Simulation summary

compound & space group & case & method & remark & calculated band-gap energy [eV] & experiment \\
\hline
Pb2SnZr3O9 & P-3m1 & on the lattice of Pb2SnTi3O9 & HSEsol & - & 2.95 & - \\
Ta2O5 & Cmmm & -0.75% uniaxial strain along [010] & PBE0@PBE & - & 4.61 & unstrained Ta2O5 (phase not stated): band gap = 4.2 eV (300 K) \\
1T-titanium(IV) selenide & - & - & HSE03 & - & 0.00 & band gap = 0.08 eV (1T, normal (undistorted) phase, single crystal, ARPES) \\
Ga2SeS & P-3m1 & - & PBE+D3(BJ) & - & 1.20 & - \\
MgCd$_2$Zn$_3$O$_6$ & Cm, #8 & +3% uniaxial strain along [001], other dimensions held & DFT-PBEsol & - & 0.37 & - \\
LaEuP$_2$O$_8$ & I-4m2, #119 & +2% biaxial strain in the (110) plane, other dimensions held & DFT-PBEsol & - & 0.00 & - \\
MnNiF4 & Cmmm & - & RPBE & - & 0.75 & - \\
Ga$_2$BP$_3$ & Imm2, #44 & +3% biaxial strain in the (001) plane & HSE06@PBE & - & 1.37 & - \\
ordered InAs$_{0.6}$Sb$_{0.4}$ & I-4m2, #119 & -1.6% biaxial strain in the (001) plane & DFT-PBEsol & - & 0.00 & InAs0.6Sb0.4 (random alloy without CuPt ordering, F-43m): band gap = 0.12 eV (film, 13 K, photoluminescence) \\
layered lithium niobite & - & +3% biaxial strain in the (0001) plane & GW (G0W0 from PBEsol) & - & 2.12 & - \\
chalcopyrite BeSiN2 & I-42d & - & PBE0@PBE & - & 5.50 & - \\
LaBiAl2O6 & P42/mcm & at 8 GPa & HSEsol & doubtful: the step to a band edge, which was taken from another method's bands, may not hold here & 4.28 & - \\
PbSi$_2$C$_2$Sn & P3m1, #156 & on the lattice of GeSi2C2Sn & DFT-PBEsol & - & 0.00 & - \\
Ga4TeSe2S & P3m1 & -3.6% biaxial strain in the (0001) plane & HSE06@PBE & - & 0.83 & - \\
Mo$_3$CrN$_4$ & P-3m1, #164 & -0.8% uniaxial strain along [1-100] & DFT-PBE & - & 0.00 & - \\
TaNb2B2 & P4/mbm & - & WC & - & 0.00 & - \\
WSSe & Cm & - & GFN1-xTB (tight binding) & - & 1.50 & WSSe (P3m1): optical gap = 1.84 eV (film, 1 layer, photoluminescence band centre) \\
germanium disulphide-II & - & - & HSEsol & - & 3.44 & GeS2 (amorphous, glass): optical gap = 3.2 eV (approximate) \\
Cr$_3$TiN & R-3m, #166 & - & DFT-PBE & - & 0.00 & - \\
HfTlAlAs$_2$ & P-4m2, #115 & - & WC & - & 0.00 & - \\
NaNdS2 & R-3m & +1% biaxial strain in the (0001) plane, other dimensions held & r2SCAN0+D4 & - & 4.19 & - \\
GeSi$_5$ & Imm2, #44 & +2.4% shear strain between [100] and [001] & HSE06@PBE & - & 0.97 & - \\
B2 AuLu & - & - & r2SCAN+rVV10 & - & 0.00 & band gap = 0 eV (CsCl type, a metal, no gap) \\
wurtzite indium monoarsenide & - & -4.5% biaxial strain in the (0001) plane & DFT-HSE06 & - & 0.00 & InAs (wurtzite, P63mc): band gap = 0.44 eV (nanostructure, 300 K, polarized photocurrent spectroscopy) \\
LiInS2 & Pna21 & +2.25% shear strain between [100] and [010] & HSE06@PBE & - & 3.09 & unstrained LiInS2 (Pna21): band gap = 3.56 eV (298 K) \\
YPb$_2$TaO$_6$ & Amm2, #38 & +4.5% uniaxial strain along [010] & PBE0 & - & 4.58 & - \\
WTaS$_4$ & P-6m2, #187 & - & vdW-DF-cx & - & 0.00 & - \\
wurtzite tin monocarbide & P6$_3$mc, #186 & - & PW91+SOC & - & 0.95 & - \\
c-hafnium(IV) oxide & - & at 12 GPa & GW (G0W0 from LDA) & - & 5.68 & HfO2 (phase not stated) at ambient pressure: band gap = 5.9 eV \\
lithium metatantalate & Cmcm, #63 & - & DFT-PBE & - & 3.70 & LiTaO3 (R3c): band gap = 4.8 eV \\
In$_2$Al$_2$N$_3$As & Pm, #6 & - & DFT-PBEsol & - & 0.00 & - \\
Li2TaNbO6 & R3 & +1.5% biaxial strain in the (0001) plane & HSE06@PBE & - & 5.40 & - \\